Computed values

Q: What does vdW-DF2 give for Mg$_{3}$BN$_{3}$ [P4/mmm]?
A: The calculated E$_{g}$ is 0.4 eV.

As measured, Ag2GeS3 (Cmc21) has a volume of 22.06 Å³/atom (diffraction).
Task: estimate the HSE06 hybrid DFT result for Ag$_{2}$GeS$_{3}$ [Cmc2$_{1}$].
Answer: atomic volume 23 Å^3/atom

Q: What does AM05 give for the Mg-La-Fe compound MgLaFe [C2/m] (pressurized to 2 GPa)?
A: The N(E) within ~0.2 eV of E$_{F}$ is 0.935 states/eV per atom.

Task: estimate the GFN1-xTB (tight binding) result for wurtzite SiGe [P63mc].
Answer: B$_{0}$ 76 GPa

Task: estimate the PET-OMat-S (machine-learned potential) result for the Sr-Ir-Ni compound Sr$_{2}$IrNi [R3m].
Answer: lowest optical-branch frequency at the BZ center (negative for an imaginary mode) 76.75 cm-1

Task: estimate the BLYP+D3(BJ) result for ordered Cd$_{0.5}$Zn$_{0.5}$Te [Pna2$_{1}$] (ε_[001] = -2.4%, uniaxial).
Answer: hole eff. mass (directional harmonic avg.) 0.178 m_e

Task: estimate the DFT-LDA result for W3MoGe2Si6 [Pm] (+1% uniaxial strain along [010]).
Answer: calculated E$_{g}$ 0.0 eV

Q: What does r2SCAN meta-GGA give for Ba$_{2}$TlPCl$_{2}$ [P$\bar{6}$m2] (ε_[1$\bar{1}$00] = -2.25%, uniaxial)?
A: The ⟨ε$_{⊥}$⟩ is 0.734 %.

Q: What does r2SCAN+rVV10 give for rhombohedral Bi [R-3m] (+1.5% uniaxial strain along [11-20]) (remark: doubtful: the k-mesh, or the interpolation on it, may be too coarse)?
A: The N(E) within ~0.2 eV of E$_{F}$ is 0.077 states/eV per atom.

Task: estimate the r2SCAN meta-GGA result for Zn$_{7}$STe$_{6}$ [I$\bar{4}$m2].
Answer: theoretical density 5.489 g/cm³, average nearest-neighbor distance 2.590 Å, cell length a 4.260 Å, cell length c 41.85 Å and mean distance between the zinc site and the 4 closest atoms 2.605 Å

Task: estimate the DFT (PBEsol) result for the lanthanum niobium carbide La$_{2}$Nb$_{2}$C$_{3}$ [C2/m].
Answer: formation enthalpy -0.3 eV/atom

Task: estimate the r2SCAN+rVV10 result for MnB2GeO6 [R-3] (spins ferromagnetic).
Answer: formation enthalpy -2.3 eV/atom

Q: What does HSE06+BSE give for the strontium tantalum oxide SrTa$_{2}$O$_{6}$ [P4/mmm] (biaxially strained by +2% in the (001) plane, cell otherwise fixed)?
A: The median energy of optical excitations is 6.214 eV.

Task: estimate the HSE06 hybrid DFT result for La4PTe3 [I4/mmm].
Answer: N(E) within ~0.2 eV of E$_{F}$ 0.409 states/eV per atom

Task: estimate the DFT (PBEsol) result for Ba$_{2}$PbBr$_{3}$I$_{3}$ [P3].
Answer: relative energy vs. P$\bar{6}$2m ordering -2.840 meV per atom

Task: estimate the DFT (PBEsol) result for the sodium silver sulfide NaAgS [Cmme].
Answer: lowest optical-branch frequency at the BZ center (negative for an imaginary mode) 34.08 cm-1

In experiments on unstrained Cu3AsS4 (enargite, Pmn21), the density is 4.45 g/cm³ (specific gravity).
Q: What does r2SCAN meta-GGA give for Cu$_{3}$AsS$_{4}$ [P$\bar{4}$3m] (+2% equibiaxial strain in (111))?
A: The cell length a is 5.303 Å, the theoretical density is 4.390 g/cm³, the average nearest-neighbor distance is 2.277 Å, the shortest center-to-vertex distance in the S coordination polyhedron is 2.275 Å, the d$_{max}$ from S to its first coordination shell is 2.332 Å and the relative change in the (111) interplanar spacing is -1.521 %.

Q: What does DFT (PBEsol) give for the Ba-Ca-Zn-Cu compound Ba$_{2}$Ca$_{2}$ZnCu [Amm2]?
A: The theoretical density is 3.796 g/cm³, the average nearest-neighbor distance is 3.005 Å, the cell length a is 4.342 Å, the cell length b is 4.272 Å and the mean distance between the copper site and the 2 closest atoms is 2.550 Å.

In the lab, GaSb0.25As0.75 (alloy, F-43m) shows a band gap of 1.08 eV (film, 300 K, photoemission).
Q: What does HSE06 hybrid DFT give for ordered GaSb$_{0.25}$As$_{0.75}$ [Cm]?
A: The calculated smallest direct gap is 0.516 eV.

Task: estimate the DFT (PBEsol) result for Sn$_{2}$Si$_{4}$C$_{5}$Ge [Pmm2] (pressurized to 15 GPa).
Answer: N(E) within ~0.4 eV of E$_{F}$ 0.087 states/eV per atom

Task: estimate the DFT (PBEsol) result for the cobalt nickel vanadium sulfide Co$_{4}$NiVS$_{8}$ [R3m].
Answer: N(E) within ~0.4 eV of E$_{F}$ 0.515 states/eV per atom, spin polarization around the Fermi energy -6.24 % and largest atomic spin magnetic moment 0.629 Bohr magnetons

Q: What does r2SCAN meta-GGA give for the potassium mercury titanium selenide K$_{2}$HgTiSe$_{4}$ [I$\bar{4}$2m]?
A: The atomic volume is 28 Å^3/atom.

Q: What does HSE06 hybrid DFT give for CaPb2O5 [C2/c]?
A: The formation enthalpy is -1.3 eV/atom.

Q: What does DFT (PBEsol) give for the magnesium ruthenium oxide Mg$_{2}$Ru$_{3}$O$_{8}$ [C2/m]?
A: The formation enthalpy is -1.5 eV/atom.

Task: estimate the DFT-LDA result for the Ag-Cu-In compound AgCu$_{2}$In$_{5}$ [Cm] (-0.8% equibiaxial strain in (001)).
Answer: calculated E$_{g}$ 0.0 eV

Q: What does r2SCAN meta-GGA give for the lithium silver iodide Li$_{3}$AgI$_{4}$ [Amm2]?
A: The hole eff. mass (directional harmonic avg.) is 0.891 m_e.

Q: What does LC-ωPBE give for the barium lanthanum oxide Ba$_{3}$La$_{4}$O$_{9}$ [R3]?
A: The calculated smallest direct gap is 9.597 eV.

Q: What does DFT-LDA give for K2GeF6 [Fm-3m]?
A: The calculated E$_{g}$ is 6.1 eV.

Q: What does HSE06 hybrid DFT give for the sodium calcium scandium fluoride NaCaScF$_{6}$ [P3] (lattice fixed to that of NaCaYF$_{6}$)?
A: The average nearest-neighbor distance is 2.205 Å and the mean distance between the scandium site and the 9 closest atoms is 2.268 Å.

Q: What does PET-OMat-S (machine-learned potential) give for the Ti-Mo-Co-Ga compound TiMoCo$_{3}$Ga$_{3}$ [P$\bar{4}$m2] (remark: without LO-TO splitting)?
A: The highest Γ-point phonon frequency is 296 cm-1.

Q: What does DFT (PBEsol) give for Cd7S3Te4 [R3m]?
A: The formation enthalpy is -0.4 eV/atom.

Task: estimate the SevenNet-0 (machine-learned potential) result for ordered Sn$_{0.5}$Ge$_{0.25}$Si$_{0.25}$ [I$\bar{4}$2d].
Answer: atomic volume 29 Å^3/atom